Computed values

r2SCAN+D3(BJ) predicts that β-AuSe (+1% [001] uniaxial strain) (remark: without LO-TO splitting) has a highest optical phonon frequency at Γ of 228 1/cm.
PET-OMat-S (machine-learned potential) predicts that orthorhombic Ta4SiCN2 (#25) (remark: without LO-TO splitting) has a highest optical phonon frequency at Γ of 581 1/cm.
DFT (r2SCAN) predicts that Rb2HfBr4I2 (C2/m) (-1.2% uniaxial strain along [010]) (remark: without LO-TO splitting) has a highest optical phonon frequency at Γ of 198 1/cm.
DFT-PBEsol gives orthorhombic YIrAl2 (#63) (remark: without LO-TO splitting) a highest optical phonon frequency at Γ of 352 1/cm.
MACE-MPA-0 (machine-learned potential) predicts that rhombohedral Zn3Ga5 (#166) (remark: without LO-TO splitting) has a highest optical phonon frequency at Γ of 182 1/cm.
PET-OMat-S (machine-learned potential) predicts that rhombohedral ZrTiSb2 (#166) (remark: without LO-TO splitting) has a highest optical phonon frequency at Γ of 212 1/cm.
MACE-MPA-0 (machine-learned potential) predicts that rhombohedral ZnB2SiO6 (#148) (remark: without LO-TO splitting) has a highest optical phonon frequency at Γ of 1207 1/cm.
DFT-PBEsol gives 15R-ZnS (R3m) (+1.2% uniaxial strain along [11-20]) (remark: without LO-TO splitting) a highest optical phonon frequency at Γ of 336 1/cm. Experiment gives unstrained ZnS (F-43m) a highest zone-centre phonon of 278 cm⁻¹ (at 16 K, by Raman scattering).